orthorhombic CaF2 (calcium difluoride) [Pnma] by r2SCAN -> V/N 12.3 A^3/atom [observed: CaF2 (Fm-3m): volume = 13.58 Å³/atom (diffraction)]
calcite CaCO3 [R-3c] by HSE06 -> formation energy per atom -2.35 eV/atom [observed: formation enthalpy = -289.5 kcal/mol (calcite, 298 K)]
orthorhombic K2C2O4 (dipotassium oxalate) [Pbam] by r2SCAN+rVV10 -> hole polaron level above the VBM 3.19 eV, self-trapped hole (STH) binding energy 1.20 eV
monoclinic C2HN7O6 (11-1) surface [P2_1/c] by r2SCAN+rVV10 -> surface energy 0.17 J/m2
cubic B1 Sc3 Sn1 (210) surface [Pm-3m] by r2SCAN -> surface energy 1.78 J/m2
tetragonal Al1 Cd2 Cu1 S4 [I-4] by r2SCAN -> calculated smallest direct band-gap energy E_g,dir 1.33 eV
cubic Ca3 Rh4 Sn4 (211) surface [I-43m] by r2SCAN -> surface energy 1.13 J/m2
tetragonal Ag2 Ge1 Mg1 Se4 [I-4], substitutional aluminum impurity at the germanium site by the study of a defect (r2SCAN+rVV10, against HSE06's band edges) -> defect formation energy E_f (E_F at midgap, most favorable chemical potentials) 0.29 eV
cubic Ag3 Bi4 Dy3 [I-43d] by HSE06 (remark: 4f levels left out) -> calculated E_gap 0.85 eV
AgHg2InSe4 [Cm], (31-3) surface by r2SCAN -> surface energy 0.24 J/m2
rock-salt CaO [Fm-3m], (100) surface by r2SCAN+rVV10 -> ionisation energy 4.28 eV
FePd8 [I4/mmm] by r2SCAN -> crystal elongation from the Wulff construction 1.04, equilibrium crystal shape (ECS) flatness 1, relative area of the most exposed facet family in the Wulff construction 56 %, mean surface energy of the equilibrium morphology 1.646 J/m2, 5 nm particle formation energy 0.089 eV/atom, sphericity of the equilibrium crystal shape 0.94